In the lab, HgMoO4 (C2/c) shows a volume of 13.58 Å³/atom (diffraction). When the mercury molybdenum oxide HgMoO4 (C2/c) is calculated with r²SCAN+D3(BJ), the cell volume per atom is 13.6 Å3/atom.
When ordered In0.5Ga0.5Sb (R3m) is calculated with SevenNet-l3i5 (machine-learned potential), the cell volume per atom is 33.4 Å3/atom.
When the zinc gallium selenide Zn3Ga2Se6 (R3) (+1% uniaxial deformation along [0001]) is calculated with LDA, the cell volume per atom is 22.6 Å3/atom.
We ran PET-MAD-S 1.6 (machine-learned potential) on the cesium rubidium indium bromide CsRb2InBr4 (P2/m) (+3.6% uniaxial deformation along [010]) and found that its cell volume per atom is 42.4 Å3/atom.
When the beryllium cadmium telluride Be4CdTe5 (I-4m2) (+0.8% uniaxial deformation along [001]) is calculated with HISS, the cell volume per atom is 24.5 Å3/atom.
When HfSiSe4 (I4_1/amd) is calculated with PBEsol, the cell volume per atom is 24.1 Å3/atom.
When the barium gallium silicide BaGaSi (P-6m2) is calculated with PBEsol, the cell volume per atom is 25.8 Å3/atom.
We ran AM05 on HfPtPdCu intermetallic (I-4m2) (under biaxial strain of +2.4% in the (001) plane) and found that its cell volume per atom is 15.3 Å3/atom.
We ran PBEsol on RbSc2Br7 (Cmmm) and found that its cell volume per atom is 30.7 Å3/atom.
When ordered Mg0.5Cd0.5Pd (Fm-3m) is calculated with PBEsol, the cell volume per atom is 16.1 Å3/atom.
When IrPdGeSi (Pmn21) is calculated with HSE06, the cell volume per atom is 14.9 Å3/atom.
When F (R-3m) (at 4.5 GPa) is calculated with PBEsol+D3, the cell volume per atom is 11.2 Å3/atom.
We ran rVV10 on the vanadium tungsten oxide V2W2O11 (R-3m) and found that its cell volume per atom is 14.3 Å3/atom.
When HfV4Mo3 (P4/mmm) is calculated with SCAN, the cell volume per atom is 14.9 Å3/atom.
When the yttrium selenide YSe2 (C2/m) is calculated with PET-OMAD-S+D3(BJ) (machine-learned potential), the cell volume per atom is 24.6 Å3/atom.
We ran OFR2 on CaFeCoSiP (Imm2) and found that its cell volume per atom is 14.2 Å3/atom.
Measurements on PdCu (Pm-3m) at ambient pressure find a volume of 13.34 Å³/atom (diffraction). When B2 PdCu (Pm-3m) (at 16 GPa) is calculated with PET-OMAD-S (machine-learned potential), the cell volume per atom is 12.0 Å3/atom.
We ran r²SCAN+SOC on the barium scandium phosphide BaScP (P4/nmm) and found that its cell volume per atom is 32.3 Å3/atom.
When In2Ga2PSb3 (P3m1) is calculated with rMS-RPBEl (remark: doubtful: the cell isn't fully relaxed), the cell volume per atom is 30.2 Å3/atom.
We ran HSE06 on K2BaMgP2 (P-4m2) and found that its cell volume per atom is 32.5 Å3/atom.
In experiments on BP (F-43m), the volume is 11.68 Å³/atom (diffraction). When zinc-blende BP (F-43m) is calculated with GFN1-xTB (tight binding), the cell volume per atom is 12.0 Å3/atom.
When HfZr3O8 (C222) is calculated with PET-MAD-S 1.6 (machine-learned potential), the cell volume per atom is 14.3 Å3/atom.
When Hf2TaMo3 intermetallic (P4mm) is calculated with r²SCAN, the cell volume per atom is 17.8 Å3/atom.
When CoPd3 intermetallic (P4/mmm) (under biaxial strain of -2% in the (001) plane) is calculated with SOGGA, the cell volume per atom is 13.3 Å3/atom.
When InGaAsP (P-4m2) (-0.75% uniaxial deformation along [001]) is calculated with PET-OMat-S (machine-learned potential), the cell volume per atom is 25.0 Å3/atom.
We ran PBEsol on the strontium magnesium silicide SrMg3Si2 (Pn-3m) and found that its cell volume per atom is 25.5 Å3/atom.
When L12 PtNi3 (Pm-3m) (+1.5% biaxial strain in the (001) plane) is calculated with PBEsol, the cell volume per atom is 11.8 Å3/atom.
When the barium copper arsenide BaCu2As2 (P4/nmm) is calculated with HISS, the cell volume per atom is 19.9 Å3/atom.
We ran MACE-MPA-0 (machine-learned potential) on the strontium indium gallium silicide Sr6In2GaSi3 (C2) and found that its cell volume per atom is 31.2 Å3/atom.
We ran r²SCAN on TaNbAs2P2 (P-1) and found that its cell volume per atom is 17.2 Å3/atom.
When the rhodium gallium silicide Rh2GaSi2 (C2/m) is calculated with PBEsol, the cell volume per atom is 14.5 Å3/atom.
In experiments on ZnS (8-layer polytype, P63mc) at ambient pressure, the volume is 19.71 Å³/atom (diffraction). We ran Stillinger-Weber (force field) on 8H-ZnS (under 12 GPa pressure) and found that its cell volume per atom is 18.2 Å3/atom.